DFT results

At the DFT (PBEsol) level, Ni2SiSe4 (#227) shows an a of 10.11 angstrom, a calculated density of 5.939 g/cm^3 and a mean NN distance of 2.397 angstrom.

According to r2SCAN meta-GGA, CdBi2O6 (#162) (at p = 7.5 GPa) has an a of 5.509 angstrom, a length of lattice vector c of 4.557 angstrom, a calculated density of 8.685 g/cm^3, a mean NN distance of 2.119 angstrom and a mean distance between the cadmium site and the 6 closest atoms of 2.278 angstrom.

According to HSE06+D3, ordered GaSe0.75S0.25 (#186) has an a of 3.708 angstrom, a length of lattice vector c of 32.01 angstrom, a calculated density of 4.774 g/cm^3, a mean NN distance of 2.422 angstrom, a minimum distance from Ga to its nearest neighbors of 2.364 angstrom and a longest Ga bond length in the first coordination shell of 2.449 angstrom.

According to DFT (PBEsol), FeCo2Al3 (#123) has an a of 2.827 angstrom, a length of lattice vector c of 8.498 angstrom, a calculated density of 6.227 g/cm^3 and a mean NN distance of 2.443 angstrom.

As measured, GaS (P63/mmc) at ambient pressure has a = 3.59 Å and a density of 3.864 g/cm³. At the HSE06+D3 level, β-gallium(II) sulfide (#194) (at p = 2 GPa) shows an a of 3.554 angstrom, a length of lattice vector c of 15.10 angstrom, a calculated density of 4.093 g/cm^3, a mean NN distance of 2.313 angstrom, a minimum distance from S to its nearest neighbors of 2.313 angstrom and a longest S bond length in the first coordination shell of 2.313 angstrom.

In the lab, C12H14Cl2N2O8 (P-1) shows a = 6.069, b = 6.726, c = 9.8 Å (single crystal, 120 K, single-crystal X-ray diffraction, on the paper's own axes). According to r2SCAN+D3(BJ), C12H14Cl2N2O8 (#2) has an a of 6.054 angstrom, a lattice constant b of 6.582 angstrom, a length of lattice vector c of 9.719 angstrom, a calculated density of 1.705 g/cm^3 and a mean NN distance of 1.192 angstrom.

When HoAl2 (Fd-3m) is measured, a = 7.81 Å and the density is 6.095 g/cm³ (X-ray density). According to DFT (PBEsol), cubic Laves phase HoAl2 (remark: not the ground state) has an a of 7.766 angstrom, a calculated density of 6.210 g/cm^3, a mean NN distance of 2.904 angstrom, a minimum distance from Al to its nearest neighbors of 2.746 angstrom and a longest Al bond length in the first coordination shell of 2.746 angstrom.

At the r2SCAN meta-GGA level, La2CuSn6 (#38) ((001) plane strained biaxially by +2%) shows an a of 4.642 angstrom, a lattice constant b of 4.585 angstrom, a length of lattice vector c of 23.57 angstrom, a calculated density of 6.977 g/cm^3, a mean NN distance of 2.862 angstrom and a minimum distance from Cu to its nearest neighbors of 2.517 angstrom.

According to r2SCAN meta-GGA, Nb4Au (Fmmm) has an a of 3.439 angstrom, a lattice constant b of 4.403 angstrom, a length of lattice vector c of 23.43 angstrom, a calculated density of 10.64 g/cm^3, a mean NN distance of 2.794 angstrom and a minimum distance from Au to its nearest neighbors of 2.794 angstrom.

Experiment gives CeSi (Pnma) a = 8.301, b = 3.966, c = 5.965 Å (295 K, neutron powder diffraction, on the paper's own axes). Experiment gives unstrained CeSi (Pnma) a density of 5.67 g/cm³ (X-ray density). According to DFT (PBEsol), cerium monosilicide (#62) (-0.8% uniaxial deformation along [010]) has an a of 8.148 angstrom, a lattice constant b of 3.804 angstrom, a length of lattice vector c of 5.725 angstrom, a calculated density of 6.296 g/cm^3, a mean NN distance of 2.715 angstrom and a minimum distance from Ce to its nearest neighbors of 2.986 angstrom.

At the r2SCAN meta-GGA level, Sr4Hf3O10 (#139) ((110) plane strained biaxially by +0.5%) shows an a of 4.102 angstrom, a length of lattice vector c of 29.24 angstrom, a calculated density of 7.059 g/cm^3, a mean NN distance of 2.198 angstrom, a minimum distance from Hf to its nearest neighbors of 2.051 angstrom and a longest Hf bond length in the first coordination shell of 2.086 angstrom.

At the r2SCAN meta-GGA level, KLaP (Imm2) (at 6 GPa) shows an a of 4.276 angstrom, a lattice constant b of 4.596 angstrom, a length of lattice vector c of 15.97 angstrom, a calculated density of 4.422 g/cm^3, a mean NN distance of 2.961 angstrom and a mean distance between the phosphorus site and the 9 closest atoms of 3.132 angstrom.